Relaxed structures from a DFT study of As on Zn's site in ZnS (F-43m)

They can include metastable forms and reference structures, such as a clean host or a free molecule. Learned potentials proposed many of the starting structures, and made any amorphous part.

A periodic cell (AsS64Zn63, charge -2, atomic moments summing to 0.5 μB), relaxed in r2SCAN:
128
Lattice="-10.7802 0 10.7802 0 10.7802 10.7802 -10.7802 10.7802 0" pbc="T T T"
Zn -5.404 2.728 2.693
Zn -2.809 0.101 2.777
S -4.047 4.063 4.048
S -6.744 6.751 4.035
S -9.443 9.437 4.021
S -12.13 12.154 4.041
Zn -0.002 5.334 5.337
Zn -5.397 0.011 5.387
Zn -8.089 2.727 5.377
Zn -2.699 2.7 5.382
Zn -10.782 5.385 5.402
Zn -5.392 5.42 5.388
Zn -8.089 8.118 5.378
Zn -2.686 8.127 5.44
Zn -10.791 10.78 5.364
S -6.734 4.064 6.733
S -4.034 6.734 6.749
S -9.426 6.754 6.731
S -12.131 9.429 6.734
S -6.725 9.43 6.74
S -14.826 12.136 6.737
S -9.43 12.11 6.728
S -12.126 14.799 6.731
Zn -8.009 0.096 7.981
Zn -5.401 2.7 8.083
Zn -10.793 2.771 8.093
Zn -8.067 5.43 8.092
Zn -10.779 8.089 8.087
Zn -5.348 8.124 8.094
Zn -13.482 10.778 8.08
Zn -8.066 10.78 8.082
Zn -10.769 13.462 8.078
Zn -13.478 16.132 8.084
Zn -8.04 16.125 8.083
Zn -1.836 10.244 8.956
S -9.395 4.097 9.432
S -12.133 6.742 9.429
S -6.713 6.76 9.437
S -14.827 9.429 9.431
S -9.423 9.432 9.438
S -12.127 12.12 9.432
S -6.715 12.112 9.433
S -17.519 12.154 9.433
S -14.832 14.8 9.436
S -9.422 14.797 9.435
S -12.137 17.446 9.425
S -4.004 9.4 9.487
As -10.908 20.395 10.68
Zn -8.175 2.654 10.82
Zn -13.468 2.77 10.77
Zn -5.448 5.331 10.781
Zn -16.157 5.384 10.781
Zn -10.779 5.391 10.783
Zn -13.474 8.088 10.784
Zn -8.073 8.087 10.793
Zn -16.196 10.78 10.772
Zn -10.778 10.775 10.784
Zn -5.344 10.779 10.781
Zn -13.484 13.461 10.791
Zn -8.064 13.453 10.77
Zn -10.779 16.151 10.783
Zn -13.575 18.725 10.826
S -9.421 6.737 12.141
S -14.829 6.754 12.138
S -17.537 9.435 12.12
S -12.123 9.431 12.139
S -6.721 9.435 12.136
S -20.256 12.098 12.086
S -14.832 12.113 12.133
S -9.428 12.118 12.134
S -4.061 12.186 12.126
S -17.543 14.773 12.13
S -12.126 14.795 12.139
S -6.754 14.834 12.127
S -9.445 17.523 12.114
S -12.129 4.096 12.168
S -14.903 17.382 12.174
S -12.544 19.981 12.468
Zn -10.739 2.656 13.39
Zn -18.917 10.858 13.422
Zn -13.466 5.429 13.497
Zn -16.178 8.12 13.475
Zn -10.767 8.088 13.49
Zn -13.479 10.78 13.497
Zn -8.078 10.774 13.484
Zn -16.189 13.457 13.5
Zn -10.791 13.452 13.497
Zn -18.863 16.138 13.479
Zn -13.478 16.124 13.519
Zn -8.104 16.195 13.457
Zn -16.173 18.839 13.482
Zn -10.814 18.867 13.483
S -14.819 9.432 14.841
S -9.425 9.434 14.842
S -17.508 12.086 14.835
S -12.129 12.111 14.848
S -6.741 12.146 14.821
S -20.211 14.776 14.801
S -14.814 14.769 14.85
S -9.434 14.833 14.807
S -17.515 17.483 14.829
S -12.125 6.763 14.851
S -12.136 17.474 14.858
S -14.875 20.204 14.861
Zn -16.105 10.841 16.239
Zn -10.78 10.779 16.22
Zn -18.843 13.456 16.153
Zn -16.169 16.128 16.175
Zn -18.86 18.84 16.172
Zn -13.484 18.859 16.164
Zn -13.527 13.396 16.263
S -20.168 17.385 17.444
S -9.434 12.186 17.504
S -17.493 14.767 17.528
S -12.141 14.841 17.493
S -14.83 17.505 17.51
S -17.484 20.206 17.473
S -12.075 9.404 17.567
S -14.729 12.021 17.614
Zn -16.079 13.395 18.816
Zn -21.51 18.732 18.774
Zn -13.481 16.159 18.861
Zn -16.175 18.859 18.856
S -19.887 19.993 19.823
S -14.848 14.84 20.202
S -17.48 17.475 20.206
S -12.082 12.381 20.261
Zn -18.849 18.862 21.526

A periodic cell (AsS27Zn26, charge -2, atomic moments summing to 0.6 μB), relaxed in r2SCAN with forces of up to 0.12 eV/Å left:
54
Lattice="-8.0852 0 8.0852 0 8.0852 8.0852 -8.0852 8.0852 0" pbc="T T T"
Zn -5.479 5.488 0.073
Zn -2.937 2.869 0.253
Zn -5.364 2.72 2.714
Zn -2.693 5.429 2.742
Zn -10.683 7.985 2.712
Zn -5.463 8.134 2.673
Zn -8.035 10.707 2.687
S -4.019 4.045 4.09
S -6.72 6.71 4.08
S -9.41 9.402 4.095
Zn -5.386 5.393 5.442
Zn -8.056 8.052 5.429
Zn -10.746 10.778 5.432
Zn -2.642 8.044 5.517
Zn -7.884 2.37 5.618
S -12.105 9.406 6.739
S -6.681 4.007 6.789
S -9.415 6.683 6.774
S -4.01 6.677 6.811
S -6.693 9.404 6.777
S -9.387 12.121 6.76
Zn -8.07 5.327 8.106
Zn -10.774 8.071 8.097
Zn -5.342 8.065 8.124
Zn -8.046 10.781 8.113
Zn -13.478 10.715 8.181
Zn -10.691 13.484 8.2
S -6.693 6.663 9.449
S -14.869 9.388 9.412
S -9.392 9.394 9.447
S -9.436 4.053 9.52
S -12.126 6.75 9.473
S -4.047 9.374 9.549
S -12.06 12.053 9.472
S -6.731 12.127 9.481
S -9.369 14.782 9.495
Zn -8.03 8.047 10.781
Zn -13.413 13.409 10.804
Zn -8.153 13.45 10.846
Zn -10.724 10.743 10.88
S -6.606 9.362 12.045
S -9.399 6.72 12.133
S -12.148 9.352 12.105
S -14.789 12.056 12.126
S -12.017 14.713 12.138
S -9.29 11.999 12.206
Zn -13.376 16.093 13.42
Zn -13.394 10.759 13.501
Zn -10.705 13.323 13.511
Zn -16.107 13.447 13.464
S -10.187 10.053 14.588
S -14.702 14.75 14.702
S -12.265 12.252 14.903
As -8.43 8.479 15.018

A periodic cell (AsS64Zn63, atomic moments summing to 0.6 μB), relaxed in r2SCAN:
128
Lattice="-10.7802 0 10.7802 0 10.7802 10.7802 -10.7802 10.7802 0" pbc="T T T"
Zn -5.381 5.379 0.001
Zn -2.723 2.737 0.059
Zn -5.399 2.705 2.7
Zn -8.088 5.396 2.694
Zn -2.694 5.393 2.698
Zn -5.387 8.083 2.696
Zn -2.748 0.04 2.786
Zn -10.76 8.049 2.762
S -4.041 4.042 4.045
S -6.738 6.735 4.044
S -9.426 9.434 4.054
S -12.121 12.14 4.057
Zn -8.082 2.704 5.386
Zn -10.782 5.377 5.403
Zn -5.389 5.391 5.391
Zn -13.477 8.075 5.403
Zn -8.086 8.083 5.395
Zn -2.692 8.08 5.388
Zn -16.168 10.783 5.393
Zn -10.784 10.777 5.394
Zn -5.403 10.772 5.378
Zn -13.47 13.485 5.4
Zn -8.083 13.461 5.383
Zn -10.776 16.14 5.363
S -6.736 4.043 6.74
S -9.436 6.732 6.742
S -4.04 6.736 6.741
S -12.129 9.427 6.742
S -6.736 9.424 6.742
S -14.821 12.131 6.74
S -9.432 12.121 6.743
S -12.125 14.825 6.745
Zn -18.775 10.819 8.037
Zn -2.741 10.758 8.043
Zn -10.725 2.738 8.062
Zn -8.083 5.393 8.088
Zn -16.159 8.075 8.083
Zn -10.781 8.084 8.089
Zn -5.394 8.078 8.089
Zn -13.476 10.78 8.085
Zn -8.087 10.775 8.085
Zn -16.162 13.484 8.091
Zn -10.778 13.472 8.086
Zn -5.396 13.465 8.087
Zn -13.471 16.174 8.091
Zn -8.078 16.156 8.078
S -9.415 4.043 9.446
S -12.128 6.729 9.434
S -6.74 6.734 9.439
S -14.818 9.426 9.432
S -9.434 9.428 9.437
S -4.047 9.423 9.443
S -17.502 12.14 9.442
S -12.128 12.126 9.432
S -6.739 12.116 9.44
S -14.816 14.824 9.437
S -9.432 14.821 9.434
S -12.122 17.525 9.441
As -0.361 10.362 10.421
Zn -10.782 5.385 10.781
Zn -18.798 8.047 10.802
Zn -13.472 8.084 10.781
Zn -8.09 8.081 10.785
Zn -16.166 10.776 10.778
Zn -10.783 10.78 10.779
Zn -5.394 10.774 10.788
Zn -18.895 13.437 10.818
Zn -13.474 13.472 10.783
Zn -8.087 13.473 10.779
Zn -16.197 16.14 10.786
Zn -10.78 16.168 10.782
Zn -13.531 18.81 10.795
S -12.117 4.042 12.148
S -14.821 6.733 12.127
S -9.432 6.725 12.131
S -17.508 9.433 12.136
S -12.124 9.428 12.129
S -6.74 9.426 12.134
S -20.228 12.104 12.113
S -14.819 12.121 12.128
S -9.434 12.124 12.128
S -4.049 12.124 12.144
S -17.527 14.799 12.131
S -12.126 14.82 12.13
S -6.743 14.822 12.128
S -14.862 17.47 12.142
S -9.435 17.527 12.127
S -12.305 20.073 12.328
Zn -18.896 10.805 13.445
Zn -21.523 13.437 13.447
Zn -10.776 8.081 13.473
Zn -13.477 10.774 13.474
Zn -8.086 10.781 13.476
Zn -16.177 13.462 13.477
Zn -10.781 13.473 13.476
Zn -18.864 16.154 13.476
Zn -13.483 16.156 13.484
Zn -16.18 18.853 13.481
S -12.123 6.734 14.822
S -14.82 9.424 14.826
S -9.429 9.427 14.823
S -17.523 12.109 14.818
S -12.123 12.117 14.822
S -6.739 12.129 14.825
S -20.21 14.8 14.814
S -14.825 14.802 14.825
S -9.433 14.822 14.821
S -17.517 17.496 14.825
S -12.137 17.485 14.85
S -14.845 20.19 14.849
Zn -10.776 10.775 16.169
Zn -13.475 13.464 16.167
Zn -16.169 16.155 16.172
Zn -18.862 18.853 16.162
S -12.119 9.423 17.518
S -14.845 12.122 17.498
S -9.42 12.123 17.516
S -17.517 14.803 17.516
S -12.129 14.812 17.516
S -20.2 17.47 17.48
S -14.82 17.497 17.522
S -17.494 20.192 17.497
Zn -21.545 18.81 18.813
Zn -13.474 16.161 18.871
S -20.01 20.069 20.038
S -12.234 12.244 20.113
S -14.828 14.813 20.215
S -17.491 17.484 20.203

A periodic cell (AsS27Zn26, charge +3), relaxed in HSE06:
54
Lattice="-8.0852 0 8.0852 0 8.0852 8.0852 -8.0852 8.0852 0" pbc="T T T"
As -8.082 8.083 0.001
Zn -2.783 2.786 0.112
Zn -5.319 5.321 0.113
Zn -5.382 2.701 2.701
Zn -2.703 5.381 2.704
Zn -2.777 0.123 2.779
Zn -0.114 2.784 2.784
Zn -7.972 5.321 2.766
Zn -5.315 7.981 2.771
S -4.04 4.033 4.045
S -6.74 6.741 4.068
S -9.418 9.42 4.07
Zn -5.305 0.124 5.306
Zn -7.972 2.785 5.302
Zn -0.114 5.318 5.317
Zn -2.774 7.981 5.311
Zn -2.7 2.7 5.386
Zn -10.764 5.419 5.407
Zn -5.38 5.382 5.383
Zn -8.082 8.084 5.43
Zn -5.414 10.769 5.413
S -6.745 4.061 6.747
S -9.43 6.735 6.741
S -4.064 6.743 6.742
S -6.738 9.427 6.74
S -9.423 12.096 6.747
S -12.101 9.421 6.752
Zn -5.303 2.783 7.972
Zn -2.768 5.318 7.972
Zn -8.085 5.431 8.085
Zn -10.741 8.084 8.088
Zn -5.429 8.085 8.083
Zn -8.084 10.743 8.087
S -9.424 4.061 9.424
S -12.104 6.742 9.431
S -6.739 6.736 9.431
S -14.891 9.354 9.366
S -9.431 9.427 9.433
S -4.066 9.421 9.42
S -12.123 12.132 9.448
S -6.744 12.097 9.427
S -9.358 14.889 9.361
Zn -8.087 8.085 10.741
Zn -5.407 5.418 10.763
Zn -10.758 10.769 10.756
S -9.428 6.743 12.105
S -6.749 9.422 12.103
S -12.129 9.452 12.127
S -14.807 12.133 12.133
S -9.447 12.133 12.123
S -12.127 14.812 12.128
S -12.133 12.134 14.808
S -9.362 9.353 14.894
S -14.894 14.886 14.896

A periodic cell (AsS27Zn26, charge +2, net moment 1 μB), relaxed in HSE06:
54
Lattice="-8.0852 0 8.0852 0 8.0852 8.0852 -8.0852 8.0852 0" pbc="T T T"
Zn -5.345 5.334 0.045
Zn -2.761 2.746 0.075
Zn -0.091 2.749 2.746
Zn -8.042 5.334 2.741
Zn -2.714 5.388 2.693
Zn -5.355 8.013 2.732
Zn -2.776 0.068 2.758
S -4.052 4.036 4.034
S -6.755 6.734 4.045
S -9.441 9.421 4.054
Zn -5.329 0.068 5.31
Zn -8.01 2.747 5.324
Zn -0.066 5.331 5.324
Zn -2.75 8.007 5.336
Zn -2.707 2.706 5.38
Zn -10.775 5.396 5.397
Zn -5.393 5.388 5.373
Zn -8.097 8.083 5.407
Zn -5.413 10.758 5.396
S -6.75 4.053 6.733
S -9.441 6.729 6.731
S -4.064 6.733 6.738
S -12.118 9.421 6.731
S -6.75 9.421 6.733
S -9.434 12.114 6.737
Zn -5.341 2.749 7.996
Zn -2.763 5.33 8.02
Zn -8.095 5.416 8.076
Zn -10.765 8.083 8.075
Zn -5.426 8.083 8.078
Zn -8.095 10.757 8.077
As -8.089 16.126 8.083
S -9.438 4.053 9.421
S -12.127 6.734 9.416
S -6.747 6.729 9.425
S -14.852 9.425 9.403
S -9.439 9.422 9.422
S -4.071 9.42 9.424
S -12.141 12.108 9.441
S -6.755 12.117 9.417
S -9.491 14.8 9.468
Zn -8.093 8.083 10.745
Zn -5.415 5.396 10.757
Zn -10.775 10.757 10.758
Zn -5.399 10.793 10.772
S -9.433 6.733 12.107
S -12.135 9.426 12.122
S -6.747 9.421 12.1
S -14.816 12.107 12.116
S -9.455 12.107 12.126
S -12.136 14.787 12.12
S -9.409 9.408 14.847
S -12.13 12.107 14.801
S -14.789 14.802 14.767

A periodic cell (AsS27Zn26, charge +1), relaxed in HSE06:
54
Lattice="-8.0852 0 8.0852 0 8.0852 8.0852 -8.0852 8.0852 0" pbc="T T T"
Zn -2.724 2.709 0.058
Zn -0.07 2.725 2.719
Zn -5.383 8.05 2.702
Zn -2.795 0.059 2.771
S -4.055 4.053 4.031
S -6.767 6.739 4.03
S -9.454 9.438 4.056
Zn -5.315 0.06 5.292
Zn -8.029 2.709 5.362
Zn -2.696 2.738 5.389
Zn -5.4 5.407 5.369
Zn -2.712 8.031 5.374
Zn -8.103 8.091 5.394
Zn -5.401 10.754 5.389
S -6.746 4.056 6.728
S -9.444 6.73 6.727
S -4.06 6.732 6.744
S -12.114 9.439 6.717
S -6.755 9.427 6.736
S -9.431 12.157 6.741
Zn -5.367 2.727 8.014
Zn -2.763 5.348 8.08
Zn -8.096 5.41 8.075
Zn -10.777 8.091 8.068
Zn -5.418 8.088 8.081
Zn -8.097 10.785 8.074
As -8.066 16.03 8.107
S -9.442 4.056 9.425
S -12.139 6.739 9.405
S -6.745 6.727 9.427
S -9.436 9.427 9.417
S -4.08 9.437 9.434
S -14.842 9.462 9.411
S -12.156 12.081 9.443
S -6.766 12.164 9.406
S -9.626 14.753 9.586
Zn -10.801 5.407 10.771
Zn -5.411 5.38 10.761
Zn -8.09 8.089 10.754
Zn -10.783 10.753 10.771
Zn -5.417 10.827 10.755
Zn -8.111 13.441 10.819
S -9.427 6.732 12.112
S -12.127 9.401 12.13
S -6.737 9.438 12.091
S -14.816 12.081 12.102
S -9.448 12.075 12.15
S -12.136 14.769 12.122
Zn -8.091 5.35 13.411
Zn -10.777 13.463 13.479
S -14.67 14.756 14.635
S -12.107 12.075 14.808
S -9.391 9.404 14.867
Zn -13.436 13.441 16.146

A periodic cell (AsS27Zn26, net moment 1 μB), relaxed in HSE06 with forces of up to 0.16 eV/Å left:
54
Lattice="-8.0852 0 8.0852 0 8.0852 8.0852 -8.0852 8.0852 0" pbc="T T T"
As -7.717 7.614 0.364
Zn -0.072 2.734 2.682
S -4.069 4.071 4.016
S -6.771 6.753 4.022
S -9.468 9.451 4.034
Zn -2.711 2.748 5.372
Zn -5.419 5.417 5.369
Zn -8.115 8.103 5.377
S -6.77 4.057 6.705
S -9.462 6.742 6.709
S -4.07 6.753 6.717
S -6.765 9.444 6.718
S -12.134 9.451 6.702
S -9.445 12.17 6.725
Zn -5.404 2.734 8.011
Zn -8.11 5.406 8.062
Zn -2.777 5.382 8.06
Zn -10.794 8.104 8.057
Zn -5.416 8.102 8.068
Zn -8.11 10.798 8.062
S -9.466 4.055 9.401
S -6.76 6.741 9.411
S -12.146 6.752 9.401
S -9.453 9.444 9.409
S -4.086 9.469 9.404
S -12.169 12.099 9.419
S -6.776 12.167 9.396
S -14.775 9.511 9.478
S -9.651 14.724 9.598
Zn -5.428 10.829 10.743
Zn -10.799 5.418 10.753
Zn -5.423 5.391 10.752
Zn -13.455 8.087 10.799
Zn -8.103 8.1 10.756
Zn -2.806 8.161 10.809
Zn -10.803 10.779 10.776
Zn -8.127 13.447 10.819
S -9.454 6.755 12.104
S -12.115 9.414 12.141
S -6.768 9.469 12.085
S -14.838 12.098 12.093
S -9.45 12.08 12.149
S -12.156 14.804 12.104
Zn -8.11 5.385 13.397
Zn -5.363 8.164 13.367
Zn -10.739 8.126 13.52
Zn -8.14 10.732 13.516
Zn -13.48 10.777 13.455
Zn -10.802 13.465 13.453
S -14.655 14.725 14.611
S -12.108 12.083 14.804
S -9.376 9.368 14.882
Zn -10.743 10.733 16.115
Zn -13.435 13.445 16.133

A periodic cell (AsS27Zn26, charge -1), relaxed in HSE06:
54
Lattice="-8.0852 0 8.0852 0 8.0852 8.0852 -8.0852 8.0852 0" pbc="T T T"
Zn -2.663 2.683 0.06
Zn -5.426 2.76 2.704
Zn -8.093 5.388 2.829
Zn -2.773 0.126 2.884
S -4.043 4.069 4.047
S -6.709 6.788 4.045
S -9.386 9.51 4.073
Zn -5.352 0.069 5.415
Zn -2.699 2.719 5.402
Zn -10.754 5.387 5.426
Zn -5.411 5.412 5.391
Zn -8.069 8.12 5.398
Zn -8.042 2.654 5.497
S -4.093 6.787 6.707
S -9.374 12.09 6.689
S -6.708 4.057 6.766
S -9.405 6.757 6.756
S -12.114 9.479 6.765
S -6.71 9.457 6.754
Zn -2.404 5.689 7.841
As -8.535 15.504 7.878
Zn -13.449 5.406 8.069
Zn -8.057 5.409 8.102
Zn -10.772 8.117 8.088
Zn -5.386 8.108 8.116
Zn -8.075 10.793 8.098
Zn -13.417 10.858 8.203
S -12.001 12.232 9.349
S -12.134 6.763 9.425
S -9.415 9.447 9.45
S -14.791 9.507 9.374
S -6.768 12.192 9.444
S -9.415 4.059 9.451
S -6.708 6.744 9.464
S -4.063 9.462 9.488
S -9.762 14.649 9.89
Zn -13.521 8.194 10.709
Zn -16.073 10.776 10.724
Zn -13.362 13.467 10.746
Zn -10.787 5.421 10.763
Zn -8.076 8.095 10.793
Zn -10.791 10.865 10.75
S -9.432 6.739 12.119
S -6.73 9.449 12.143
S -12.112 9.461 12.089
S -14.749 12.117 12.074
S -9.407 12.05 12.236
S -12.14 14.82 12.222
Zn -8.057 5.337 13.382
Zn -10.814 8.105 13.435
Zn -13.442 10.795 13.461
S -14.696 14.708 14.629
S -9.462 9.367 14.854
S -12.087 12.09 14.86

A periodic cell (AsS27Zn26, charge -2, net moment 1 μB), relaxed in HSE06:
54
Lattice="-8.0852 0 8.0852 0 8.0852 8.0852 -8.0852 8.0852 0" pbc="T T T"
Zn -7.998 5.583 2.564
Zn -5.402 2.74 2.712
Zn -2.874 0.24 2.901
S -4.03 4.082 4.046
S -6.686 6.798 4.037
S -9.396 9.526 4.068
Zn -2.701 2.731 5.412
Zn -5.386 5.434 5.402
Zn -8.074 8.114 5.368
Zn -5.455 0.079 5.471
Zn -8.145 2.693 5.455
S -6.716 4.068 6.731
S -9.419 6.758 6.715
S -4.019 6.805 6.694
S -6.695 9.446 6.716
S -9.386 12.093 6.691
S -12.129 9.477 6.757
Zn -2.451 5.66 7.949
Zn -10.679 2.688 8.023
Zn -8.054 5.424 8.069
Zn -10.778 8.109 8.069
Zn -5.347 8.114 8.091
Zn -8.059 10.782 8.068
Zn -13.505 10.802 8.172
As -8.41 14.978 8.457
S -14.867 9.421 9.349
S -12.082 12.155 9.339
S -9.413 4.085 9.427
S -12.126 6.753 9.416
S -6.699 6.761 9.435
S -9.41 9.437 9.424
S -4.051 9.523 9.423
S -6.699 12.106 9.407
S -10.13 14.528 10.156
Zn -8.003 2.696 10.692
Zn -13.504 8.201 10.701
Zn -13.366 13.483 10.74
Zn -10.761 5.442 10.772
Zn -8.059 8.109 10.792
Zn -10.757 10.884 10.75
S -9.404 6.751 12.139
S -12.073 9.455 12.08
S -6.74 9.477 12.14
S -14.767 12.121 12.067
S -9.34 12.124 12.121
S -12.241 14.869 12.257
Zn -13.42 10.797 13.429
Zn -16.102 13.456 13.434
Zn -10.738 13.484 13.39
Zn -10.694 8.211 13.505
S -12.058 12.114 14.791
S -14.739 14.753 14.751
S -9.336 9.399 14.898
Zn -13.429 13.458 16.119

A periodic cell (AsS27Zn26, charge -3), relaxed in HSE06:
54
Lattice="-8.0852 0 8.0852 0 8.0852 8.0852 -8.0852 8.0852 0" pbc="T T T"
Zn -5.369 2.709 2.712
Zn -3.037 0.379 3.055
S -4.006 4.074 4.026
S -6.683 6.733 3.966
S -9.357 9.549 4.035
Zn -8.031 8.092 5.285
Zn -2.695 2.7 5.381
Zn -5.362 5.469 5.376
Zn -5.714 0.086 5.727
S -6.622 9.4 6.645
S -9.321 12.008 6.613
S -6.69 4.079 6.705
S -3.949 6.731 6.697
S -9.385 6.767 6.664
S -12.136 9.472 6.754
Zn -10.667 2.733 7.97
Zn -8.018 5.445 8.04
Zn -10.761 8.095 8.032
Zn -7.991 10.731 8.007
Zn -10.5 13.508 8.003
Zn -5.259 8.093 8.052
Zn -13.482 10.806 8.154
As -8.901 15.008 8.896
S -14.829 9.438 9.346
S -6.602 12.014 9.338
S -12.031 12.12 9.323
S -9.378 4.104 9.397
S -12.104 6.739 9.382
S -6.64 6.771 9.406
S -9.364 9.407 9.385
S -4.019 9.558 9.379
Zn -7.997 13.523 10.504
S -10.536 14.576 10.508
Zn -7.95 2.736 10.686
Zn -13.493 8.175 10.687
Zn -10.712 10.829 10.728
Zn -13.183 13.622 10.729
Zn -10.735 5.441 10.75
Zn -8.016 8.093 10.78
S -9.308 12.134 12.041
S -14.694 12.183 12.034
S -9.365 6.735 12.124
S -12.043 9.426 12.065
S -6.74 9.476 12.153
S -12.471 14.974 12.497
Zn -10.717 13.612 13.217
Zn -13.376 10.826 13.393
Zn -10.667 8.175 13.514
Zn -8.146 10.815 13.491
Zn -16.03 13.471 13.463
S -12.018 12.181 14.719
S -9.323 9.44 14.848
S -15.01 14.801 15.026
Zn -13.449 13.473 16.047

A periodic cell (AsS27Zn26, charge +3), relaxed in DD-RSH-CAM with forces of up to 0.13 eV/Å left:
54
Lattice="-8.0852 0 8.0852 0 8.0852 8.0852 -8.0852 8.0852 0" pbc="T T T"
As -8.078 8.078 0.001
Zn -2.779 2.781 0.103
Zn -5.325 5.326 0.108
Zn -5.383 2.697 2.7
Zn -2.701 5.381 2.703
Zn -2.774 0.115 2.776
Zn -0.107 2.781 2.78
Zn -7.978 5.327 2.76
Zn -5.322 7.986 2.765
S -4.04 4.033 4.045
S -6.741 6.743 4.066
S -9.416 9.419 4.067
Zn -5.309 0.117 5.31
Zn -7.981 2.779 5.308
Zn -0.109 5.322 5.321
Zn -2.768 7.988 5.316
Zn -2.698 2.697 5.387
Zn -10.763 5.417 5.407
Zn -5.381 5.381 5.385
Zn -8.082 8.083 5.431
Zn -5.413 10.768 5.412
S -6.748 4.059 6.748
S -9.43 6.736 6.741
S -4.061 6.746 6.744
S -6.737 9.428 6.74
S -9.422 12.099 6.749
S -12.103 9.419 6.755
Zn -5.308 2.778 7.979
Zn -2.763 5.322 7.978
Zn -8.085 5.43 8.085
Zn -10.74 8.083 8.089
Zn -5.429 8.084 8.083
Zn -8.084 10.741 8.087
S -9.422 4.059 9.422
S -12.105 6.744 9.43
S -6.739 6.736 9.431
S -14.907 9.349 9.353
S -9.431 9.428 9.433
S -4.062 9.42 9.417
S -12.122 12.133 9.45
S -6.745 12.099 9.426
S -9.352 14.906 9.351
Zn -8.087 8.084 10.74
Zn -5.407 5.416 10.763
Zn -10.759 10.768 10.757
S -9.427 6.746 12.107
S -6.753 9.421 12.105
S -12.13 9.453 12.125
S -14.804 12.135 12.134
S -9.448 12.136 12.12
S -12.127 14.808 12.129
S -12.136 12.137 14.806
S -9.347 9.342 14.911
S -14.903 14.901 14.9

A periodic cell (AsS27Zn26, charge +2, net moment 1 μB), relaxed in DD-RSH-CAM:
54
Lattice="-8.0852 0 8.0852 0 8.0852 8.0852 -8.0852 8.0852 0" pbc="T T T"
Zn -5.346 5.335 0.041
Zn -2.757 2.743 0.073
Zn -0.09 2.747 2.743
Zn -8.045 5.335 2.74
Zn -2.714 5.389 2.692
Zn -5.358 8.017 2.728
Zn -2.779 0.069 2.76
S -4.052 4.036 4.034
S -6.757 6.736 4.044
S -9.439 9.421 4.054
Zn -5.326 0.069 5.308
Zn -8.012 2.743 5.328
Zn -0.064 5.332 5.324
Zn -2.746 8.01 5.34
Zn -2.705 2.706 5.382
Zn -10.775 5.394 5.397
Zn -5.393 5.389 5.372
Zn -8.096 8.082 5.408
Zn -5.412 10.757 5.396
S -6.751 4.055 6.734
S -9.442 6.73 6.73
S -4.064 6.736 6.739
S -12.117 9.421 6.733
S -6.75 9.423 6.732
S -9.433 12.117 6.739
Zn -5.343 2.747 7.997
Zn -2.763 5.331 8.023
Zn -8.095 5.416 8.076
Zn -10.764 8.082 8.075
Zn -5.427 8.082 8.078
Zn -8.095 10.756 8.077
As -8.087 16.114 8.085
S -9.437 4.055 9.42
S -12.128 6.737 9.414
S -6.747 6.729 9.425
S -14.867 9.416 9.388
S -9.439 9.423 9.422
S -4.072 9.421 9.422
S -12.142 12.107 9.443
S -6.757 12.12 9.415
S -9.49 14.812 9.465
Zn -8.094 8.082 10.744
Zn -5.415 5.395 10.757
Zn -10.776 10.756 10.759
Zn -5.4 10.793 10.77
S -9.432 6.735 12.107
S -12.135 9.427 12.122
S -6.749 9.421 12.098
S -14.815 12.107 12.115
S -9.456 12.106 12.128
S -12.137 14.784 12.12
S -12.129 12.106 14.8
S -14.792 14.814 14.768
S -9.393 9.396 14.864

A periodic cell (AsS27Zn26, charge +1), relaxed in DD-RSH-CAM:
54
Lattice="-8.0852 0 8.0852 0 8.0852 8.0852 -8.0852 8.0852 0" pbc="T T T"
Zn -2.717 2.702 0.057
Zn -0.071 2.722 2.714
Zn -5.388 8.054 2.697
Zn -2.805 0.067 2.78
S -4.055 4.053 4.031
S -6.769 6.741 4.027
S -9.453 9.441 4.059
Zn -5.306 0.069 5.283
Zn -8.03 2.702 5.369
Zn -2.693 2.742 5.392
Zn -5.4 5.409 5.367
Zn -2.706 8.034 5.381
Zn -8.102 8.09 5.394
Zn -5.399 10.752 5.389
S -6.747 4.059 6.728
S -9.444 6.731 6.727
S -4.06 6.734 6.744
S -12.11 9.442 6.718
S -6.755 9.428 6.736
S -9.428 12.165 6.744
Zn -5.371 2.723 8.014
Zn -2.765 5.349 8.085
Zn -8.096 5.411 8.075
Zn -10.777 8.09 8.069
Zn -5.418 8.087 8.081
Zn -8.097 10.785 8.074
As -8.06 15.999 8.113
S -9.442 4.059 9.424
S -12.142 6.741 9.403
S -6.745 6.728 9.427
S -14.863 9.449 9.39
S -9.436 9.428 9.416
S -4.085 9.441 9.432
S -12.159 12.077 9.444
S -6.77 12.173 9.402
S -9.636 14.767 9.592
Zn -10.802 5.408 10.772
Zn -5.412 5.378 10.761
Zn -8.091 8.087 10.753
Zn -10.783 10.751 10.773
Zn -5.42 10.833 10.751
Zn -8.119 13.444 10.819
S -9.426 6.734 12.113
S -12.126 9.4 12.131
S -6.739 9.441 12.087
S -14.814 12.078 12.099
S -12.136 14.763 12.122
S -9.448 12.071 12.154
Zn -8.087 5.351 13.409
Zn -10.776 13.461 13.48
S -14.664 14.771 14.625
S -12.103 12.071 14.808
S -9.365 9.38 14.893
Zn -13.436 13.443 16.139
